[PET-OMat-S (machine-learned potential)] trigonal magnesia (P3m1, trigonal), on the lattice of ZnO (remark: without LO-TO splitting): highest phonon wavenumber at q = 0 (without LO–TO splitting) = 639 cm^-1 [experiment: unstrained MgO (rocksalt, Fm-3m): highest zone-centre phonon = 396 cm⁻¹ (single crystal, 300 K, infrared spectroscopic ellipsometry)]
[DFT-r2SCAN] tetragonal HfSi3C4 (P-4m2, tetragonal) (remark: without LO-TO splitting): highest phonon wavenumber at q = 0 (without LO–TO splitting) = 865 cm^-1
[DFT-PBEsol] monoclinic calcium nitride (C2/m, monoclinic) (remark: without LO-TO splitting): highest phonon wavenumber at q = 0 (without LO–TO splitting) = 529 cm^-1
[HSEsol] cubic ZnCuAgSc (F-43m, cubic) (remark: without LO-TO splitting): highest phonon wavenumber at q = 0 (without LO–TO splitting) = 244 cm^-1
[r2SCAN+D3(BJ)] CuBrCl (P21/m), on the lattice of AgBrCl (remark: without LO-TO splitting): highest phonon wavenumber at q = 0 (without LO–TO splitting) = 264 cm^-1
[rVV10] Zr3STe3Se2 (P1) (remark: without LO-TO splitting): highest phonon wavenumber at q = 0 (without LO–TO splitting) = 273 cm^-1
[DFT-PBEsol] orthorhombic PdAuNb (Cmme, orthorhombic) (remark: doubtful: it relaxed to a cell whose proportions differ from the given one's by over 8%; without LO-TO splitting): highest phonon wavenumber at q = 0 (without LO–TO splitting) = 247 cm^-1
[PET-MAD-S 1.6 (machine-learned potential)] MoRu3Cu2 (P4/mmm) (remark: without LO-TO splitting): highest phonon wavenumber at q = 0 (without LO–TO splitting) = 249 cm^-1
[SG4] rhombohedral ZnHg4Se2Te3 (R3m, rhombohedral) (remark: without LO-TO splitting): highest phonon wavenumber at q = 0 (without LO–TO splitting) = 176 cm^-1
[PET-OMat-S (machine-learned potential)] monoclinic Cu4SiGeS6 (Cm, monoclinic) (remark: without LO-TO splitting): highest phonon wavenumber at q = 0 (without LO–TO splitting) = 512 cm^-1
[DFT-PBEsol] tetragonal HgNa2SiSe4 (I-42m, tetragonal) (remark: without LO-TO splitting): highest phonon wavenumber at q = 0 (without LO–TO splitting) = 389 cm^-1
[MACE-MPA-0+D3(BJ) (machine-learned potential)] Sr3LaY3O9 (R3) (remark: without LO-TO splitting): highest phonon wavenumber at q = 0 (without LO–TO splitting) = 623 cm^-1
[DFT-PBEsol] tetragonal SnAlTi6 (P4/mmm, tetragonal) (remark: without LO-TO splitting): highest phonon wavenumber at q = 0 (without LO–TO splitting) = 303 cm^-1
[DFT-HSE06] hexagonal In3V4 (P6/mmm, hexagonal) (remark: not the ground state; doubtful: the pseudopotential, basis or grid may have caused an error; without LO-TO splitting): highest phonon wavenumber at q = 0 (without LO–TO splitting) = 432 cm^-1
[DFT-r2SCAN] rhombohedral vanadium sesquisulfide (R-3c, rhombohedral), at 2 GPa (remark: without LO-TO splitting): highest phonon wavenumber at q = 0 (without LO–TO splitting) = 439 cm^-1
[SOGGA] monoclinic SnCsH2Br (Cm, monoclinic) (remark: without LO-TO splitting): highest phonon wavenumber at q = 0 (without LO–TO splitting) = 1495 cm^-1
[DFT-PBEsol] monoclinic Zn2Mg2S3Se (Pm, monoclinic), -0.8% uniaxial strain along [010] (remark: without LO-TO splitting): highest phonon wavenumber at q = 0 (without LO–TO splitting) = 352 cm^-1
[PET-MAD-S 1.6 (machine-learned potential)] orthorhombic NbVN2 (Pmm2, orthorhombic) (remark: without LO-TO splitting): highest phonon wavenumber at q = 0 (without LO–TO splitting) = 643 cm^-1
[PET-OMat-S+D3(BJ) (machine-learned potential)] cubic tin tetrafluoride (I-43m, cubic) (remark: without LO-TO splitting): highest phonon wavenumber at q = 0 (without LO–TO splitting) = 584 cm^-1
[r2SCAN+D3(BJ)] trigonal Sn2ZrS2Se4 (P3m1, trigonal) (remark: without LO-TO splitting): highest phonon wavenumber at q = 0 (without LO–TO splitting) = 324 cm^-1
[optPBE-vdW] orthorhombic VNO2F6 (Cmmm, orthorhombic), at 1 GPa (remark: without LO-TO splitting): highest phonon wavenumber at q = 0 (without LO–TO splitting) = 2419 cm^-1
[DFT-PBEsol] tetragonal HfNb3CN3 (I4mm, tetragonal) (remark: without LO-TO splitting): highest phonon wavenumber at q = 0 (without LO–TO splitting) = 648 cm^-1
[DFT-PBEsol] cubic Cs4ClBr3 (Pm-3m, cubic) (remark: without LO-TO splitting): highest phonon wavenumber at q = 0 (without LO–TO splitting) = 81 cm^-1
[GFN1-xTB (tight binding)] orthorhombic Al2In3P5 (Imm2, orthorhombic) (remark: without LO-TO splitting): highest phonon wavenumber at q = 0 (without LO–TO splitting) = 400 cm^-1
[DFT-r2SCAN] rhombohedral SnBaK2I6 (R3, rhombohedral), -1.6% uniaxial strain along [11-20] (remark: without LO-TO splitting): highest phonon wavenumber at q = 0 (without LO–TO splitting) = 110 cm^-1
[DFT-HSE06] cubic ZnPt4Ba (F-43m, cubic) (remark: without LO-TO splitting): highest phonon wavenumber at q = 0 (without LO–TO splitting) = 208 cm^-1
[DFT-HSE06] MgAl2TiO6 (R3), -3.6% uniaxial strain along [0001] (remark: without LO-TO splitting): highest phonon wavenumber at q = 0 (without LO–TO splitting) = 752 cm^-1
[DFT-PBEsol] orthorhombic diboron trisulfide (Cmc21, orthorhombic) (remark: without LO-TO splitting): highest phonon wavenumber at q = 0 (without LO–TO splitting) = 717 cm^-1
[DFT-PBEsol] tetragonal PdNiLaAs2 (I-4m2, tetragonal), +1% biaxial strain in the (110) plane (remark: without LO-TO splitting): highest phonon wavenumber at q = 0 (without LO–TO splitting) = 233 cm^-1
[HSE06+D3] trigonal Sr2SCl2 (P-3m1, trigonal), on the lattice of Ca2SCl2 (remark: without LO-TO splitting): highest phonon wavenumber at q = 0 (without LO–TO splitting) = 278 cm^-1
[DFT-PBEsol] ZnCdSn2P3As (P1), +1% biaxial strain in the (001) plane (remark: without LO-TO splitting): highest phonon wavenumber at q = 0 (without LO–TO splitting) = 333 cm^-1
[optB88-vdW] AgRhF4 (Cmmm) (remark: without LO-TO splitting): highest phonon wavenumber at q = 0 (without LO–TO splitting) = 509 cm^-1